Simulation summary

Crystal  Symmetry  Case  Method  Remark  Result  measured
Sr2HfTiO6  I4/m  +1.2% biaxial strain in the (001) plane  PBE  doubtful  hole mass (harmonic mean over directions) 1.839 m_e  -
monoclinic Hf8C3N3  No. 12  33% unlike-species pairs, C2/m ordering  SevenNet-0 (machine-learned potential)  -  volume 13.9 Å³/atom  -
HfVAlC  P3m1  P3m1 order with 50% unlike pairs  optB88-vdW  doubtful: it includes the strain energy of another functional's geometry  energy of formation -0.61 eV/atom  -
hexagonal SiGe  No. 194  -  PBE  -  energy of formation 0.38 eV/atom  -
cubic SnRb4S4  No. 215  -  PBEsol  -  lowest optical phonon at the zone centre (negative if imaginary) 34.24 cm⁻¹; mean electronic relative permittivity 3.678; long-wavelength refractive index (mean over directions) 1.918; birefringence (extraordinary less ordinary index) 0.000  -
tetragonal Fe2Tm2Mg  No. 127  -  PBE  -  volume 20.3 Å³/atom  -
tetragonal InScN2  No. 123  ε_[110] = +2.4%, uniaxial  PBE  -  mean transverse strain -0.650 %  -
tetragonal Mo2Nb  No. 139  -  revTPSS  -  lowest optical phonon at the zone centre (negative if imaginary) 202.2 cm⁻¹  -
cubic SnSe2  No. 205  -  optB88-vdW  -  volume 31.0 Å³/atom  SnSe2 (P-3m1): volume = 25.64 Å³/atom (diffraction)
trigonal CdMgPI  No. 156  +0.5% biaxial strain parallel to (0001)  HSE06  -  computed smallest direct gap 1.169 eV  -
MoSe2  -  two-dimensional crystal, uniaxial strain of +0.5% in the sheet plane, transverse to the shortest primitive vector  HSE06  -  electron affinity 3.68 eV  -
zinc-blende ZnO  -  -  PET-OMAD-S (machine-learned potential)  -  bulk modulus 143 GPa  ZnO (wurtzite, P63mc): bulk modulus = 143 GPa